Calculated properties

Cs3FH2 [Immm], +0.75% biaxial strain parallel to (001) by HSE06 → computed Eg 3.76 eV
BaMg2SeS2 [Immm], -1.5% uniaxial strain along [001] by PBEsol → computed Eg 1.64 eV
WPtCd [P4/nmm] by HSE06 → computed Eg 0.00 eV
MgZn4Te5 [I-4] by HSE06 → computed Eg 2.42 eV
AlBN2 [P-4m2], at 7.5 GPa by WC → computed Eg 3.00 eV
SSe5Ti2Zr [Cm] by HSE03 → computed Eg 0.26 eV
Mg3La3Zn2Al [P-62m] by HSE06 → computed Eg 0.00 eV
AsCsKLi4P [Pmm2], lattice fixed to that of CsRbLi4AsP by DD-RSH-CAM → computed Eg 1.66 eV
AlIrMgZr [F-43m] by HSE06 → computed Eg 1.46 eV
BiGaPt2Zr2 [I-42d] by PBEsol → computed Eg 0.97 eV
CsAcSe2 [P63/mmc], on the lattice of CsAcS2 by DD-r²SCANH → computed Eg 3.88 eV
antiperovskite BiMg3N, P = 15 GPa by r²SCAN50 → computed Eg 3.91 eV
Ga2Al2AsBi3 [P3m1], on the lattice of Ga2Al2AsSb3 by HSE06 → computed Eg 0.00 eV
GaNi4Y [Cmmm], lattice fixed to that of YNi4Si by HISS → computed Eg 0.00 eV
Co2Ge2TiZn [P-3m1] by TPSS → computed Eg 0.00 eV
Be2C3 [Pnnm] by GLLB-SC → computed Eg 1.99 eV
ZnAl2Se4 [P-42m], +1.5% uniaxial strain along [110] by r²SCAN+rVV10 → computed Eg 2.60 eV [experiment: unstrained ZnAl2Se4 (I-4): band gap 3.52 eV (13 K, optical energy gap)]
S2SbSc [P1] by HSE06 → computed Eg 1.66 eV
SrTiSi2O7 [Cmcm], -0.75% uniaxial strain along [001] by HISS → computed Eg 6.87 eV
GaInSe6Zn3 [R3m] by LDA (remark: doubtful: the cells may differ in a second way, such as a distortion that only some of them made, so their differences needn't come from the stated change) → computed Eg 0.00 eV
Ge2N2O [Cmc21], uniaxial strain ∥ [010]: +3%, transverse dimensions constant by r2SCAN → computed Eg 3.27 eV
Ge3SeSn2Te4 [Imm2] by HISS → computed Eg 0.27 eV
ordered MgS0.25Te0.75 [Cm], +2% (001) biaxial strain, out-of-plane dimension fixed by PBE0 → computed Eg 3.24 eV
ZnY2O4 [Cmcm] by RS-DDH → computed Eg 5.06 eV